HISS gives a (101)-oriented surface of tetragonal CaCoF4 (space group I41/a) (9.4 Å thick film) a magnetic moment of 0.50 μB per atom.
DFT-r2SCAN gives a (110)-oriented surface of half-Heusler ScNiSb (6.4 Å thick film) a computed band gap of 0.00 eV. In the lab, bulk ScNiSb (F-43m) shows a band gap of 0.38 eV (Arrhenius fit of resistivity).